| Formula | Symmetry | Case | experiment | Functional | Remark | Result |
|---|---|---|---|---|---|---|
| Al2 N5 Sc2 Y1 | C2/m, monoclinic | - | - | GGA-PBE | - | unit-cell parameter a 10.38 Å; lattice constant b 3.113 Å; length of lattice vector c 7.732 Å |
| Hf5ZrN6 | C2/m | - | - | r²SCAN | - | mean atomic volume 11.6 Å3/atom |
| BiVC2 | P3m1 | sheet, 2 layers | - | PBE+D3(BJ) | doubtful | workfunction 4.30 eV |
| Pt4GeSi | C2/m | neutral Si vacancy, 24-atom cell, from the pure elements | - | PET-OMAD-S (machine-learned potential) | - | defect formation energy 3.37 eV |
| orthorhombic sodium tantalate | Pnma, orthorhombic | - | volume = 12.54 Å³/atom (diffraction) | GGA-PBEsol | - | mean atomic volume 11.8 Å3/atom |
| C1 N1 Nb1 Ta1 | P3m1, trigonal | neutral C on the N site, 36-atom simulation cell | - | GGA-PBE | - | mean radial shift ⟨Δr⟩ of the defect's first neighbours (negative if inward) -0.003 Å; largest host-atom relaxation distance 0.013 Å |
| gallium arsenide (110) | - | 4.0 Å thick film | surface energy = 0.73 J/m² (single crystal, (110) face, indentation bend fracture) | MS2 | doubtful: it includes the strain energy of another functional's geometry | surface energy σ 0.57 J m-2 |
| ordered Hf0.75Ti0.25N | Pm-3m, cubic | substitutional Zr on the Ti site, 1 out of 4 | - | SCAN | - | DOS near EF (about ±0.4 eV) 0.326 states/eV per atom |
| C2 Hf5 N4 Zr1 | C2/m, monoclinic | - | - | GGA-PBE | - | average distance d_avg from N to the 6 nearest atoms 2.297 Å; average distance d_avg from C to the 6 nearest atoms 2.286 Å |
| C1 Ge1 Si2 | R3m, rhombohedral | neutral C vacancy, 28-atom simulation cell | - | GGA-PBE | - | mean radial shift ⟨Δr⟩ of the defect's first neighbours (negative if inward) -0.239 Å; largest host-atom relaxation distance 1.449 Å |
| Mo1 Si1 | P2_13, cubic | substitutional Bi on the Si site, 6.25% Bi doping | - | r²SCAN | - | DOS near EF (about ±0.4 eV) 0.605 states/eV per atom |
| S4 Se2 W3 | Cm, monoclinic | free-standing 2D crystal, number of layers: 2 | - | PBE+D3(BJ) | - | theoretical minimum direct band gap 1.476 eV |
| La3 Sc1 | P6_3/mmc, hexagonal | - | - | LDA | - | mean atomic volume 30.2 Å3/atom |
| Na8Tl2ClF7Br2 | Pm | - | - | PET-MAD-S 1.6 (machine-learned potential) | doubtful: the cell and its end members may not have kept one structure | ΔE_mix vs. R-3m Na4TlCl4Br and R-3m Na4TlF4Br 11.37 meV per atom |
| Ag2 Cl6 Re1 | R-3, rhombohedral | neutral Ag vacancy, 36-atom simulation cell | - | HSE | not the ground state | theoretical widest DOS gap near the Fermi level EF 1.913 eV; net magnetic moment of the simulation cell (spin only) 11 Bohr magnetons; largest local spin magnetic moment μ_spin 2.593 Bohr magnetons |
| Ba3 Ga1 N3 (0001) | P6_3/m, hexagonal | 14.2 Å thick film | - | GGA-PBEsol | - | average nearest-neighbor distance 2.232 Å; vertical distance between the film's topmost and bottommost nuclei 11.38 Å; shortest nearest-neighbor distance 1.910 Å |